Computed values

compound & symmetry & theory & remark & result & measured \\
\hline
sodium orthoborate & No. 63 & HSE06 hybrid DFT & - & calculated minimum direct band gap 4.41 eV & - \\
NiPd2O5 & No. 2 & r2SCAN+U+rVV10 & - & calculated minimum direct band gap 1.25 eV & - \\
Fe2VAl & Fm-3m & HSE06 hybrid DFT & - & calculated minimum direct band gap 1.37 eV & - \\
silver(II) fluoride & No. 92 & PBE0 & - & calculated minimum direct band gap 3.47 eV; volumetric mass density 5.42 g/cm^3; energy relative to competing phases 21 meV per atom & AgF2 (Pbca): density 5.942 g/cm³ (293 K); AgF2 (alpha-AgF2, Pbca): band gap 2.2 eV (ceramic, spectroscopic ellipsometry) \\
PbNdMgOsO6 & No. 4 & HSE06 hybrid DFT & 4f levels left out & calculated minimum direct band gap 2.57 eV & - \\
LiGaAl2As2Se2 & Pmc21 & HSE06 hybrid DFT & - & calculated minimum direct band gap 2.09 eV & - \\
Zn2RhIr3S8 & No. 215 & HSE06 hybrid DFT & - & calculated minimum direct band gap 1.95 eV; calculated band gap including spin-orbit coupling 1.90 eV & - \\
LaGaWO6 & No. 163 & r2SCAN meta-GGA & - & calculated minimum direct band gap 3.33 eV & - \\